crystal & space group & system & theory & remark & electron affinity [eV] & experimental value \\
\hline
AgBi2S3F & P21/m & (010) surface, 7.9 Å film & HSEsol+SOC & - & 4.2 & - \\
NaCl-type stannous selenide & - & (001) surface plane, 14.9 Å film & PBEsol+SOC & - & 4.0 & SnSe (orthorhombic (GeS-type, Pnma)): electron affinity = 4.03 eV ((100) face, photoemission plus optical absorption) \\
orthorhombic In$_{4}$GaP$_{4}$Sb & Imm2 & (100) surface plane, 4.2 Å film & hybrid DFT (HSE06) & - & 3.8 & - \\
monoclinic Sc$_{5}$GaN$_{6}$ & C2/m & (010) surface plane, 9.4 Å film & hybrid DFT (HSE06) & - & 2.0 & - \\
rhombohedral MgSnSi$_{2}$O$_{6}$ & R3 & 2D sheet, 3 layers & HSEsol & doubtful & 0.6 & - \\
orthorhombic CdHg$_{2}$S$_{3}$ & Imm2 & (010) surface plane, 12.4 Å film & DFT (r2SCAN) & - & 5.0 & - \\
orthorhombic GaAl$_{2}$As$_{3}$ & Pmn2$_{1}$ & (100) surface plane, 4.0 Å film & HISS & - & 3.5 & - \\
orthorhombic CdHgSSe & Pmn2$_{1}$ & (100) surface plane, 8.5 Å film & DFT-LDA & - & 4.8 & - \\
tetragonal RbLiSe & P4/nmm & (100) surface plane, 20.5 Å film & vdW-DF-C09 & - & 1.5 & - \\
CaAl$_{2}$Te$_{4}$ & - & (100)-oriented film, about 12 Å thick (on the ordered crystal's own axes), with Se for the outermost Te & hybrid DFT (HSE06) & - & 3.5 & - \\
LuCoH3 & Cmcm & (100) surface, 3.5 Å film & hybrid DFT (HSE06) & - & 1.9 & - \\
orthorhombic titanium trisulphide & Cmcm & 2D sheet, 2 layers & rVV10 & - & 5.2 & - \\
BaV2CoO8 & P-3 & (10-10) surface, 4.5 Å film & hybrid DFT (HSE06) & doubtful: this k-mesh is coarse for a metal & 6.2 & - \\
hexagonal MgCuP & P6$_{3}$mc & (11$\bar{2}$0) surface plane, 3.9 Å film & DFT (r2SCAN) & - & 3.7 & - \\
Na2MgSnSe4 & I-4 & (100) surface, 10.3 Å film & DFT-LDA & - & 4.2 & - \\
monoclinic Cd$_{3}$Hg$_{2}$S$_{3}$Se$_{2}$ & C2 & (100) surface plane, 18.8 Å film & HSEsol & - & 5.1 & - \\
orthorhombic Li$_{4}$CuNCl$_{2}$ & Immm & (010) surface plane, 14.7 Å film & DFT (r2SCAN) & - & 1.5 & - \\
MoReS4 & Pm & sheet, 2 layers & rev-vdW-DF2 & - & 4.4 & - \\
rhombohedral In$_{4}$AlN$_{2}$As$_{3}$ & R3m & (11$\bar{2}$0) surface plane, 5.9 Å film & DFT (r2SCAN) & - & 4.5 & - \\
InAlSe2 & P-1 & (100) surface, 4.9 Å film & DFT (r2SCAN) & - & 3.5 & - \\
orthorhombic CsRbTlSb & Imm2 & (100) surface plane, 6.9 Å film & DFT (PBEsol) & - & 2.2 & - \\
monoclinic Ni$_{2}$Ge$_{3}$O$_{8}$ & C2/m & (100) surface plane, 4.7 Å film & hybrid DFT (HSE06) & - & 2.6 & - \\
monoclinic In$_{2}$Ga$_{4}$Te$_{3}$Se$_{3}$ & Cm & 2D sheet, 1 layer & r²SCAN+D3(BJ) & doubtful & 3.9 & - \\
FrCdP & P4/nmm & (100) surface, 20.2 Å film & DFT (PBEsol) & - & 2.7 & - \\